Mg1 Pb2 S3 (space group Amm2) | r²SCAN | formation enthalpy: -0.86 eV atom⁻¹
ordered AlAs0.75Sb0.25 (space group I212121) | MACE-MPA-0+D3(BJ) (machine-learned potential) | mean atomic volume: 24.0 Å³ per atom
Al1 B1 Mn1 (space group C2/m) | GGA-PBEsol | wavenumber of the lowest-lying optical phonon at the Brillouin zone centre (negative if imaginary): 263.4 cm^-1
Ag4 Al1 Hg5 (space group P4/mmm) | GGA-PBEsol | formation enthalpy: 0.04 eV atom⁻¹
As3 Ga7 P4 (space group R3m) | vdW-DF-C09 | formation enthalpy: -0.34 eV atom⁻¹
Pt1 Se6 Sn1 Ti1 (space group P3m1) | HSE12s (remark: doubtful) | computed min. direct gap: 0.736 eV
AgAlZrSe4 (space group I-4) | PET-OMAD-S (machine-learned potential) | formation enthalpy: -0.72 eV atom⁻¹
1T-platinum diselenide, +1.8% shear, axes [1-100] and [11-20] | LDA | DOS within ~0.2 eV of E_F: 0.242 states/eV per atom | average v_F: 3.793 10⁵ m/s
Cu1 Fe4 Hf1 (space group F-43m) | PET-OMat-S (machine-learned potential) | G_VRH: 81.13 GPa | Young's modulus E in the Hill approximation: 202.1 GPa | elastic constant C11: 226.1 GPa | elastic constant C12: 85.52 GPa | elastic constant C44: 89.30 GPa | VRH Poisson's ratio: 0.245
HfZrVSe6 (space group R3) | r2SCAN+D3(BJ) | DOS within ~0.2 eV of E_F: 0.364 states/eV per atom | spin polarization around the Fermi energy: 70.73 % | maximum local spin moment: 1.467 Bohr magnetons
rhombohedral barium titanate (space group R3m) | r²SCAN | total energy with respect to the Amm2 structure: -0.47 meV/atom
Ba1 Cu1 F6 Ni1 (space group C2) | HSE | computed E_g: 4.21 eV
Ag2Cu5 (space group R-3m) | r2SCAN+D4 | computed E_g: 0.00 eV
ordered FeAl1.5Ga0.5 (space group Fd-3m), with the lattice vectors of Fe2Al3Si | HSE | DOS within ~0.4 eV of E_F: 0.320 states/eV per atom
Nb2 S1 Se1 Te2 (space group P3m1), P3m1 atomic arrangement with 27% mixed pairs | r2SCAN+D3(BJ) | mean atomic volume: 23.8 Å³ per atom
Au1 Cu1 In2 Si4 (space group P3m1) | BLYP | computed E_g: 0.00 eV
BAs (space group P42/mnm) | HSE | computed E_g: 1.33 eV [expt.: BAs (cubic (zinc blende), F-43m): band gap = 1.82 eV (single crystal, 300 K, UV-visible absorption)]
S2 Se2 Te2 W3 (space group P3m1), at 1 gigapascals | HSE06+D3 | mean atomic volume: 20.8 Å³ per atom
As1 Mg2 P3 Sn2 (space group C2) | r²SCAN | bulk modulus: 60 GPa
Ba1 Mg2 O8 P2 (space group P-3), (0001) in-plane biaxial strain of -3% | r²SCAN | electron effective mass m*: 0.52 m_0
Ba2Sc2O5 (space group P21/c) | GGA-PBEsol | formation enthalpy: -3.10 eV atom⁻¹
Mn2 O6 Y1 (space group P-31m) | GGA-PBEsol | magnetic moment per atom: 0.56 μB/atom
In1 Ni3 (space group P63/mmc), -1.6% uniaxial strain parallel to [0001] | PET-OMat-S (machine-learned potential) | energy relative to the unstrained structure: 2.201 meV/atom | stress along the uniaxial loading direction (positive for tension): -3.442 GPa
A-site-ordered perovskite SrCu3Sn4O12 | PBEsol+SOC | magnetic moment per atom: 0.15 μB/atom
Bi3 Co1 Mn1 (space group Cmmm), +3.6% shear, axes [001] and [010] | GGA-PBEsol | average nearest-neighbour interatomic distance: 2.660 Å | minimum first-shell coordination distance d_min of Co: 2.573 Å | d_max from Co to its first coordination shell: 2.719 Å
half-Heusler hafnium nickel tin (space group F-43m) | GGA-PBEsol (remark: doubtful) | mean atomic volume: 18.3 Å³ per atom [expt.: volume = 18.76 Å³/atom (diffraction)]
Al6 Ni1 Ru1 Ti4 (space group Imm2) | GGA-PBEsol | DOS within ~0.4 eV of E_F: 0.689 states/eV per atom
Cu3 Ni5 Sn4 Zr4 (space group P-43m) | GGA-PBEsol | mean atomic volume: 15.4 Å³ per atom
Br2 Cs2 F4 Hf1 (space group C2/m), (001) in-plane biaxial strain of +1% | HSE06+BSE | binding energy of the lowest zero-momentum exciton: 1.986 eV | energy of the first bright exciton: 4.649 eV | 589 nm refractive index with excitonic contributions included: 1.715
Ir2 O8 Ti1 W1 (space group Cmm2), (100) plane strained biaxially by +1%, remaining dimensions unchanged | r²SCAN | average nearest-neighbour interatomic distance: 1.937 Å | minimum first-shell coordination distance d_min of O: 1.870 Å | d_max from O to its first coordination shell: 2.120 Å
carbon dioxide (space group P42/mnm), at 6 gigapascals | RPA@r2SCAN | enthalpy difference with respect to the Cmce structure: -0.690 meV/atom
BeZn3TeS3 (space group Ima2) | r2SCAN0 | computed E_g: 2.85 eV